Task: estimate the LDA result for CaZn2PI3 (Pm) (remark: without LO-TO splitting).
Answer: highest phonon wavenumber at q = 0 (without LO–TO splitting) 390 1/cm

Task: estimate the LDA result for PtAu2Zn (Cmm2, no. 35).
Answer: density of states within about 0.4 eV of the Fermi energy 0.306 states/eV per atom

Task: estimate the r2SCAN result for ScVO4 (Cmcm).
Answer: Debye temperature (elastic) 548.2 K

Task: estimate the MS-B86bl result for Nb6IrAl (Pm-3, no. 200) (constrained to the W6IrAl lattice).
Answer: density of states within about 0.2 eV of the Fermi energy 0.833 states/eV per atom

Q: What does PBEsol give for YPt2Cu3 (Imm2, no. 44)?
A: The incompressibility is 154 GPa.

Q: What does PBEsol+D3(BJ) give for NaSr2O6I (R-3, no. 148) (remark: doubtful)?
A: The harmonic average of the effective mass of holes over crystal directions is 2.437 mₑ.

Task: estimate the HSE06 result for Ba2CN2BrI (Cm) (at 1.5 GPa).
Answer: calculated energy band gap 4.98 eV

Q: What does r2SCAN+SOC give for Lu2HfN3 (P-3m1, no. 164)?
A: The density of states within about 0.2 eV of the Fermi energy is 0.161 states/eV per atom.

Q: What does HSE06 give for ordered LiTe0.5S1.5 (Cc, no. 9)?
A: The calculated Eg (direct) is 2.164 eV.
Experiment gives LiTe0.5S1.5 (P21/c) an optical gap of 1.95 eV (at an unstated temperature, from the optical absorption spectrum).

Q: What does DD-RSH-CAM give for KLiSnS2 (C2/m, no. 12) (under 2 GPa)?
A: The calculated energy band gap is 3.11 eV.

Task: estimate the LDA result for PdLiIn2 (Fm-3m, no. 225).
Answer: calculated energy band gap 0.00 eV

Task: estimate the WC result for CdHg2Zn2Se5 (I-4m2, no. 119) (remark: doubtful: it includes the strain energy of another functional's geometry).
Answer: E_form -0.43 eV atom⁻¹